B1 LaP, r2SCAN-optimized structure; r2SCAN0; calculated minimum direct band gap: 1.29 eV
BaLa2ZnO5 (I4/mcm); HSEsol; calculated minimum direct band gap: 4.87 eV
CsTbCdSe3 (Cmcm), on the r2SCAN+rVV10 structure; G₀W₀@r2SCAN (remark: 4f levels left out); calculated minimum direct band gap: 3.70 eV [expt.: band gap 2.67 eV (single crystal, (010) face)]
γ(H)-Bi2MoO6; HSE06, corrected for spin-orbit coupling; calculated minimum direct band gap: 3.93 eV
NaBaP3O9 (P2_12_12_1); r2SCAN0; calculated minimum direct band gap: 8.73 eV
LiSrBO3 (P21/c); optB88-vdW; calculated minimum direct band gap: 4.81 eV
antimonselite (Sb2Se3), structure relaxed with r2SCAN+rVV10; an optimally tuned hybrid with spin-orbit coupling; calculated minimum direct band gap: 1.29 eV [expt.: smallest direct gap 1.17 eV (orthorhombic, 298 K)]
NaV2O5 (Pmmn); r2SCANh; calculated minimum direct band gap: 1.45 eV [expt.: optical gap 0.9 eV (single crystal, 300 K, ellipsometry)]